r²SCAN predicts that copper gallium oxide (CuGa$_5$O$_8$) (F$\bar{4}$3m) has a bulk modulus B$_0$ of 188 GPa.
r²SCAN gives Mo$_2$SbSe$_2$ (P2$_1$/m) a bulk modulus B$_0$ of 86 GPa.
r²SCAN predicts that the Ca-Ni-Pd compound Ca$_3$Ni$_8$Pd (R$\bar{3}$m) has a bulk modulus B$_0$ of 115 GPa.
r²SCAN predicts that La2NiAl (R3m) has a bulk modulus B$_0$ of 30 GPa.
r2SCAN+rVV10 gives LiAlCr4Te8 (F-43m) a bulk modulus B$_0$ of 51 GPa.
r²SCAN gives the Y-Pd-Au compound Y$_2$Pd$_5$Au (I4/mmm) a bulk modulus B$_0$ of 138 GPa.
r²SCAN predicts that calcium chromium nitride (Ca$_6$CrN$_5$) (P6$_3$/mcm) has a bulk modulus B$_0$ of 82 GPa.
r²SCAN predicts that Nd$_2$(SO$_4$)$_3$ (C2/c) has a bulk modulus B$_0$ of 63 GPa.
r²SCAN predicts that Cu2ZrF8 (I222) has a bulk modulus B$_0$ of 38 GPa.
r²SCAN gives La3Ni2Au2 (C2/m) a bulk modulus B$_0$ of 73 GPa.
r2SCAN+rVV10 predicts that RbSb$_2$F$_7$ (P2$_1$/c) has a bulk modulus B$_0$ of 24 GPa.
r²SCAN predicts that Y2IrGa8 (P4/mmm) has a bulk modulus B$_0$ of 88 GPa.
r²SCAN gives barium magnesium fluoride (Ba$_2$MgF$_6$) (I4/mmm) a bulk modulus B$_0$ of 68 GPa.
r²SCAN predicts that SrCa2RhO6 (P21/c) has a bulk modulus B$_0$ of 106 GPa.
r²SCAN predicts that the Y-Mg-Au-Ga compound YMg$_2$Au$_2$Ga$_2$ (R$\bar{3}$m) has a bulk modulus B$_0$ of 80 GPa.
r2SCAN+rVV10 predicts that Y2BrCl2 (C2/m) has a bulk modulus B$_0$ of 37 GPa.
r²SCAN predicts that the W-Mo-Al compound WMo$_2$Al (Ama2) has a bulk modulus B$_0$ of 246 GPa.
r²SCAN gives Al₂Au₂Pr (P4/nmm, #129) a bulk modulus B$_0$ of 107 GPa.
r²SCAN predicts that chalcopyrite BeSiN$_2$ has a bulk modulus B$_0$ of 238 GPa.
r2SCAN+rVV10 gives C$_{18}$H$_{14}$N$_2$O$_4$ (P$\bar{1}$) a bulk modulus B$_0$ of 19 GPa.
r²SCAN gives V6SiAs (Pm-3) a bulk modulus B$_0$ of 207 GPa.
r²SCAN predicts that Y$_8$SiSe$_3$S$_4$ (R$\bar{3}$m) has a bulk modulus B$_0$ of 87 GPa.
r²SCAN gives Zr$_6$GeAs$_3$P$_2$ (C2/m) a bulk modulus B$_0$ of 128 GPa.
r²SCAN predicts that the La-Y-Ru compound LaY$_3$Ru (Cm) has a bulk modulus B$_0$ of 41 GPa.
r²SCAN gives lanthanum iridium gallium phosphide (LaIr$_2$GaP) (P4/nmm) a bulk modulus B$_0$ of 171 GPa.
r²SCAN gives the Ta-W compound Ta$_3$W$_2$ (I4/mmm) a bulk modulus B$_0$ of 241 GPa. In experiments on Ta0.6W0.4 (alloy, Im-3m), the bulk modulus is 237.9 GPa (298 K, ultrasonic pulse superposition).
r²SCAN gives hafnium germanide (Hf$_2$Ge) (P$\bar{6}$2m) a bulk modulus B$_0$ of 140 GPa.
r2SCAN+U+rVV10 predicts that cesium iron bromide (Cs$_3$FeBr$_5$) (I4/mcm) has a bulk modulus B$_0$ of 14 GPa.
r2SCAN+rVV10 predicts that C$_4$H$_8$CdCl$_2$N$_8$ (P2$_1$/c) has a bulk modulus B$_0$ of 21 GPa.
r2SCAN+rVV10 gives C2H12O4S (P21/c) a bulk modulus B$_0$ of 12 GPa.
r²SCAN gives the Y-Ni-Zn compound Y$_{12}$Ni$_5$Zn (Immm) a bulk modulus B$_0$ of 57 GPa.
r2SCAN+U gives CoMo2Sb2O10 (C2/c) a bulk modulus B$_0$ of 46 GPa.